{"formula": "rhombohedral ordered Mg₀.₂Cd₀.₄Zn₀.₄O", "sg": "R3m, No. 160", "xc": "DFT-PBEsol", "remark": "doubtful: the gap is so narrow that the bands may be inverted", "direction-averaged hole mass m_h (harmonic mean) [m₀]": 0.294}
{"formula": "hexagonal KScPo₂", "sg": "P6₃/mmc, No. 194", "xc": "DFT-HSE06", "computed smallest direct gap [eV]": 1.937}
{"formula": "Sr2Zn3", "sg": "P-3m1", "xc": "mTASK", "computed energy gap [eV]": 0.0}
{"formula": "tetragonal calcium dichloride", "sg": "P4₂/mnm, No. 136", "xc": "DFT-r2SCAN", "volume per atom [Å³/atom]": 29, "lab value": "CaCl2 (Pnnm): volume 28.09 Å³/atom (diffraction)"}